DFT results

At the DFT-PBEsol level, a neutral chlorine vacancy defect (Vac_Cl) (site 1 of 2) in rhombohedral Na2LiScCl6 [R3] (40-atom cell, chemical potentials of the pure elements) shows a formation energy of 4.2 eV. At the WC level, a neutral germanium vacancy defect (Vac_Ge) (site 4 of 14) in rhombohedral ordered Sn0.0625Ge0.875Si0.0625 [R3m] (48-atom cell, chemical potentials of the pure elements) (remark: doubtful: it includes the strain energy of another functional's geometry) shows a formation energy of 1.8 eV. At the AK13 level, substitutional germanium on the antimony site (Ge_Sb) in triclinic Cs2Ba3Cu2Sb2S10 [P-1] (sublattice concentration 1/4) shows a net spin moment of the cell of 0.995 μB and a largest spin moment on one atom of 0.138 μB. According to SCAN+rVV10, tetragonal Au3In4Sn2 [I-4m2] (remark: doubtful) has a density of states within about 0.4 eV of the Fermi level of 0.328 states/eV per atom. According to DFT-r2SCAN, a slab cut parallel to the (100) plane of YPdBC (~9 Å thick, indexed on the ordered crystal's axes) has a work function of 3.6 eV. According to DFT-HSE06, a neutral nickel vacancy defect (Vac_Ni) (4-fold site) in tetragonal PdNi5Se8 [I-4m2] (28-atom supercell) has a density of states within about 0.4 eV of the Fermi level of 0.381 states/eV per atom. According to DFT-PBEsol, the (110) tetragonal Ir3PtAl4 surface [P4/mmm] (film 6.2 angstroms in thickness) has a work function of 5.0 eV. At the PBEsol0 level, a neutral oxygen vacancy defect (Vac_O) in orthorhombic LiMnO2 [Fddd] (32-atom supercell) shows a calculated widest gap near the Fermi level of 3.148 eV, a calculated gap between filled and empty levels of 3.148 eV, a net spin moment of the cell of 0.000 μB and a largest spin moment on one atom of 3.916 μB. According to DFT-PBEsol, a (001) film of Fe3Pt2 (about 9 Å thick ({100} on the underlying cubic axes), with Co for the outermost Fe) has a work function of 4.8 eV. At the r2SCAN+SOC level, the (110) tetragonal TaCu2Al surface [P4mm] (film 6.0 angstroms in thickness) shows a work function of 4.4 eV. At the DFT-r2SCAN level, substitutional barium on the calcium site (Ba_Ca) in orthorhombic CaMgNi2In4 [Amm2] (sublattice concentration 1/4) shows a substitution energy of 0.7 eV. According to DFT (LDA), substitutional arsenic on the lead site (As_Pb) in trigonal Ag5Pb2O6 [P-31m] (16.7% As doping) has a density of states within about 0.4 eV of the Fermi level of 0.140 states/eV per atom. According to MS1, the (10-10) trigonal NaLi2LaP2 surface [P-3m1] (film 11.1 angstroms in thickness) (remark: doubtful: it includes the strain energy of another functional's geometry) has a surface energy of 1.2 J/m2. According to DFT-PBEsol, the (100) tetragonal SrAu2Ag2 surface [I4/mmm] (film 8.3 angstroms in thickness) has a mean distance to the nearest neighbour of 2.795 Å, a distance between the film's outermost nuclei of 6.455 Å and a shortest distance between two atoms of 2.661 Å. In the lab, Mg2Si (Fm-3m) shows a band gap of 0.77 eV (extrapolated to 0 K). At the TASK level, Mg2Si [Fm-3m] shows a calculated widest gap near the Fermi level of 0.778 eV and a calculated gap between filled and empty levels of 0.778 eV. At the DFT-r2SCAN level, a neutral B vacancy (5-fold site) in CsB3H8 [Cmcm] (72-atom cell) shows a net spin moment of the cell of 1 μB and a largest spin moment on one atom of 0.249 μB. According to DFT-HSE06, the (110) orthorhombic WSnS3Se surface [Imm2] (film 5.1 angstroms in thickness) has a work function of 5.4 eV. According to DFT-r2SCAN, Se substituting for In in In2Si2O7 [C2/m] (1 in 6) has a lattice constant a of 6.737 Å, a lattice constant b of 8.649 Å, a lattice constant c of 4.656 Å, a mean distance from the doped site to its 6 nearest neighbours of 2.289 Å and a change in volume per atom of 0.014 %. At the PBEsol+DMFT level, the (100) surface of RhCuSe4 [P2/m] (4.8 Å film) shows a largest lasting moment of a d shell in the paramagnet of 0.030 μB, a largest instantaneous moment of a d shell of 1.234 μB and a mass enhancement of the quasiparticles of 1.023. At the DFT (LDA) level, triclinic Ca3Ti5SbO12 [P1] (distant dopant pair) shows a density of states within about 0.4 eV of the Fermi level of 0.399 states/eV per atom. At the vdW-DF-C09 level, substitutional phosphorus on the tin site (P_Sn) in cubic Ca2Sn [Fm-3m] (sublattice concentration 1/8) (remark: doubtful: the moment doesn't fit the electron count, so bands are partly filled on this k-mesh) shows a net spin moment of the cell of 0.661 μB and a largest spin moment on one atom of 0.051 μB. At the PET-OMat-S (machine-learned potential) level, a neutral tin vacancy defect (Vac_Sn) in Heusler UNi2Sn (32-atom cell, chemical potentials of the pure elements) shows a formation energy of 2.8 eV. At the DFT-r2SCAN level, tetragonal ordered Hf0.25Zr0.25Ti0.5N [P4mm] shows a density of states within about 0.4 eV of the Fermi level of 0.385 states/eV per atom. At the MACE-MPA-0 (machine-learned potential) level, the (10-10) hexagonal CaZnIn surface [P-62m] (film 6.3 angstroms in thickness) shows a surface energy of 0.7 J/m2. At the MS0 level, rhombohedral Pt2CuIn4 [R-3m] shows a density of states within about 0.2 eV of the Fermi level of 0.435 states/eV per atom. At the DFT-r2SCAN level, substitutional palladium on the silver site (Pd_Ag) in cubic ScAgZn2 [F-43m] (sublattice concentration 1/8) shows a substitution energy of -1.1 eV. According to DFT-r2SCAN, V7Ru5 [Cmmm] has a density of states within about 0.4 eV of the Fermi level of 1.049 states/eV per atom. At the TM level, monoclinic PbSnSSe [P21/m] (remark: doubtful: it includes the strain energy of another functional's geometry) shows a formation energy of -0.5 eV/atom. According to DFT-PBEsol, rhombohedral TiMoC2 [R-3m] has a volume of 10 Å³/atom. According to r2SCAN+rVV10, tetragonal YCu2Bi2Te2O4 [I4/mmm] has a density of states within about 0.4 eV of the Fermi level of 0.160 states/eV per atom. According to DFT-r2SCAN, the (110) tetragonal CaYPt2 surface [P4/mmm] (film 7.3 angstroms in thickness) has a surface energy of 1.1 J/m2. According to DFT-HSE06, a neutral nickel vacancy defect (Vac_Ni) (site 2 of 3) in tetragonal Y2MnNi4P3 [P-4m2] (40-atom supercell) has a density of states within about 0.4 eV of the Fermi level of 0.323 states/eV per atom, a spin polarisation near the Fermi level of 3.58 %, a net spin moment of the cell of 19.23 μB and a largest spin moment on one atom of 4.034 μB.